DFT results

Calculations on SrNi4B [Pnma, #62] with DFT-r2SCAN yield a ρ of 7.07 g/cc, a ΔE vs. competing phases of 30 meV atom⁻¹, a crystal binding energy relative to isolated atoms of 4.60 eV atom⁻¹ and a DOS(EF) of 0.41 per eV per atom.
With DFT-r2SCAN, we obtain for Tb6ThSe8 [Cmmm] a ΔHf of -2.06 eV atom⁻¹.
Calculations on Sc6Hf2C7 [Fm-3m, #225] with DFT-r2SCAN yield a B0 of 158 GPa.
With DFT-r2SCAN, we obtain for wurtzite indium mononitride [P63mc, #186] a B0 of 140 GPa. Experimentally, it has a bulk modulus of 125.5 GPa (powder, x-ray diffraction in a diamond-anvil cell).